DFT results

A 2D form of In5GaTeSe5 (Cm) (2 layers) was studied in rVV10 (remark: doubtful), where its valence band maximum below the vacuum level equals 5.52 eV.
Within AM05, WCu4Al3 (P4/mmm) is found to have an average DOS within approximately ±0.2 eV of the Fermi level of 0.246 states/eV per atom.
Within DFT (r2SCAN), Al substituting for Ga (12-fold site) in CaPtGa5 (P4/mmm) (1 in 20) is found to have a unit cell dimension a of 4.375 Å, a lattice constant c of 6.784 Å, an avg. dopant–NN distance (12 neighbors) of 2.998 Å and a change in average atomic volume of -0.133 %.
Ti5NiGa4 (P4/mmm) was studied in MACE-MPA-0 (machine-learned potential), where its isotropic shear modulus μ (Hill approximation) equals 61.95 GPa, its polycrystalline Young's modulus (Hill) equals 159.6 GPa, its stiffness matrix element C11 equals 195.9 GPa, its stiffness matrix element C12 equals 66.49 GPa, its stiffness matrix element C13 equals 106.6 GPa and its stiffness matrix element C33 equals 181.5 GPa.
The (001) surface of Ba3Au4Cu2 (C2/m) (8.7 Å film) was studied in DFT (LDA), where its WF equals 2.65 eV.
A (110) surface slab of La3CuO6 (about 10 Å thick (on the ordered crystal's own axes), with Se for the outermost O) was studied in DFT-PBEsol, where its conduction band minimum below the vacuum level equals 5.18 eV.
Within TASK, 9R metallic lithium(0001) (14.9 Å film) is found to have a WF of 3.11 eV. In experiments on Li (Im-3m), the work function is 2.93 eV.
Within PET-OMat-S (machine-learned potential), a neutral vacancy on the In sublattice in In2PbMnCl6 (R-3) (30-atom cell, from the pure elements) is found to have an E_f of 1.09 eV.
VMo2CrN4 (P3m1) was studied in DFT (r2SCAN), where its enthalpy of formation equals -0.71 eV per atom.
Ag3In(1 0 0) (I4/mmm) (4.2 Å film) was studied in v2-sregTM, where its WF equals 4.27 eV.
Within rVV10, N on the S site in ZrSn2S6 (P-31m) (1 in 18) is found to have a substitution energy E_sub of 2.37 eV.
Within DFT (r2SCAN), a (110) surface slab of Y2RuCo (about 7 Å thick) (remark: doubtful) is found to have a WF of 3.69 eV.
Sr4Ir2CoPt (Pm) was studied in TM, where its magnetization M equals 0.23 μB per atom.
HfZrBiSb(11-20) (P-3m1) (10.3 Å film) was studied in HSE12s, where its WF equals 3.97 eV.
Y on the Sc site (site 2 of 5) in Sc2Te3 (scandium sesquitelluride) (P-1) (1 in 16) was studied in hybrid DFT (HSE06), where its computed maximum bandgap in the neighbourhood of the Fermi energy equals 0.894 eV and its computed highest occupied to lowest unoccupied eigenvalue gap equals 0.894 eV.
A neutral Ge interstitial in Ca2PdCu4Ge3 (P-4m2) (30-atom cell, from the pure elements) was studied in hybrid DFT (HSE06) (remark: doubtful: it includes the strain energy of another functional's geometry), where its E_f equals 1.23 eV.
Within DFT-PBEsol, Cd2Mg3ZnS6 (Pm) is found to have an electron effective mass of 0.20 m_0.
Rb2TaSBr5 (I4mm) was studied in DFT (r2SCAN), where its mean atomic volume equals 32.7 Å³/atom.
Within DFT (r2SCAN), a neutral In interstitial in Ir3In7 (Im-3m) (40-atom cell, Ir-rich) (remark: doubtful) is found to have an E_f of 2.09 eV.
Within PET-OMat-S (machine-learned potential), a neutral vacancy on the Hf sublattice in ordered Hf0.5Zr0.5Fe2 (F-43m) (24-atom cell, from the pure elements) is found to have an E_f of 2.68 eV.
A neutral vacancy on the Sb sublattice (site 2 of 2) in Al6PAs3Sb2 (Pm) (24-atom cell, from the pure elements) was studied in LAK (remark: doubtful: it includes the strain energy of another functional's geometry), where its E_f equals 3.45 eV.
Pd8In (I4/mmm) was studied in AM05, where its average DOS within approximately ±0.4 eV of the Fermi level equals 1.159 states/eV per atom.
In on the Hg site in HgS (mercuric sulfide) (P42/mnm) (1 in 16) was studied in DFT (r2SCAN), where its computed highest occupied to lowest unoccupied eigenvalue gap equals 0.000 eV.
Within hybrid DFT (HSE06), the (010) surface of Sc3Ru2Co (Cmmm) (6.6 Å film) (remark: doubtful: it includes the strain energy of another functional's geometry) is found to have a surface energy γ of 2.30 J/m^2.